Simulation summary

Calculations on NbW2 in I4/mmm, tetragonal with DFT-PBEsol yield an intrinsic resistivity at 300 K of 3.4 μΩ-cm. With DFT-r2SCAN, we obtain for hafnium in Fm-3m, cubic an intrinsic resistivity at 300 K of 30.2 μΩ-cm. Measurements on Hf (hcp, P63/mmc) find a resistivity of 35.1 μΩ cm (298 K). Calculations on NbCo2Al in P4/mmm, tetragonal with DFT-PBEsol (remark: doubtful) yield an intrinsic resistivity at 300 K of 17.9 μΩ-cm. Calculations on HfMoCO in P3m1 with DFT-PBEsol yield an intrinsic resistivity at 300 K of 60.7 μΩ-cm. With DFT-r2SCAN, we obtain for fluorite-type cobalt disilicide in Fm-3m, cubic (uniaxial [001] strain of -1%) an intrinsic resistivity at 300 K of 8.9 μΩ-cm. As measured, unstrained CoSi2 (fluorite, Fm-3m) has a resistivity of 15 μΩ cm (298 K, approximate). With DFT-r2SCAN, we obtain for gold an intrinsic resistivity at 300 K of 2.9 μΩ-cm. Measurements on Au (Fm-3m) find a resistivity of 2.35 μΩ cm (DC). Calculations on CaCuO2 in P4/mmm, tetragonal ((100)-plane biaxial strain: -1%) with DFT-PBEsol yield an intrinsic resistivity at 300 K of 6.2 μΩ-cm. Calculations on Mo2CSi in P-6m2 with DFT-PBEsol yield an intrinsic resistivity at 300 K of 20.8 μΩ-cm. Calculations on sodium in P6_3/mmc, hexagonal with DFT-PBEsol yield an intrinsic resistivity at 300 K of 3.5 μΩ-cm. In the lab, Na (Im-3m) shows a resistivity of 4.88 μΩ cm (298 K). With DFT-PBEsol, we obtain for YAg2B2C in I4/mmm an intrinsic resistivity at 300 K of 18.6 μΩ-cm. With DFT-r2SCAN, we obtain for AlB2-type TaB2 in P6/mmm (at 4 GPa) an intrinsic resistivity at 300 K of 10.5 μΩ-cm. In the lab, TaB2 (AlB2 type, P6/mmm) at ambient pressure shows a resistivity of 33 μΩ cm. Calculations on rutile-type iridium dioxide ((001)-plane biaxial strain: -1.2%) with DFT-PBEsol yield an intrinsic resistivity at 300 K of 7.5 μΩ-cm. As measured, unstrained IrO2 (P42/mnm) has a resistivity of 50 μΩ cm (300 K). With DFT-r2SCAN, we obtain for rock-salt HfN in Fm-3m an intrinsic resistivity at 300 K of 15.8 μΩ-cm. Experimentally, it has a resistivity of 33 μΩ cm (rock-salt, bulk, approximate). With DFT-PBEsol, we obtain for AuIn2 in Fm-3m, cubic ((001)-plane biaxial strain: +0.8%) an intrinsic resistivity at 300 K of 7.9 μΩ-cm. In experiments on unstrained AuIn2 (Fm-3m), the resistivity is 8 μΩ cm (295 K, quoted from Jan et al.). Calculations on antiperovskite Sc3AlN with DFT-PBEsol yield an intrinsic resistivity at 300 K of 20.2 μΩ-cm. Experimentally, Sc3AlN (Pm-3m) has a resistivity of 41.2 μΩ cm (single crystal, film, 295 K). With DFT-r2SCAN, we obtain for hcp zinc in P6_3/mmc, hexagonal (uniaxial [11-20] strain of +1.2%) an intrinsic resistivity at 300 K of 6.0 μΩ-cm. In the lab, unstrained Zn (hexagonal, P63/mmc) shows a resistivity of 5.92 μΩ cm (298 K). With DFT-PBEsol, we obtain for beta′-MgAg an intrinsic resistivity at 300 K of 3.8 μΩ-cm. Experiment gives MgAg (Pm-3m) a resistivity of 4.873 μΩ cm. With DFT-PBEsol, we obtain for ordered Ta0.5Nb0.5Mo in Fm-3m, cubic (remark: doubtful) an intrinsic resistivity at 300 K of 4.2 μΩ-cm. Calculations on NbMoN2 in Pmm2, orthorhombic (with the lattice vectors of WMoN2) with DFT-r2SCAN yield an intrinsic resistivity at 300 K of 18.1 μΩ-cm. Calculations on ordered Zr0.5Ti0.5C in P4/mmm, tetragonal (1/1 superlattice) with DFT-PBEsol yield an intrinsic resistivity at 300 K of 20.8 μΩ-cm. With DFT-r2SCAN, we obtain for LiCd in Fd-3m (on the lattice of LiAl) an intrinsic resistivity at 300 K of 5.8 μΩ-cm. With DFT-r2SCAN, we obtain for hcp cadmium metal (remark: doubtful: it relaxed to a cell whose proportions differ from the given one's by over 8%) an intrinsic resistivity at 300 K of 11.6 μΩ-cm. When it is measured, the resistivity is 6.83 μΩ cm (273 K, electrodeposit). Calculations on B2 PdCu in Pm-3m (+2% uniaxial strain along [110], other dimensions held) with DFT-PBEsol yield an intrinsic resistivity at 300 K of 4.8 μΩ-cm. Experiment gives unstrained PdCu (Pm-3m) a resistivity of 5.48 μΩ cm (polycrystal, 295 K, resistometry). With DFT-PBEsol, we obtain for ordered Ta0.5Nb0.5N in P-3m1, trigonal an intrinsic resistivity at 300 K of 18.7 μΩ-cm.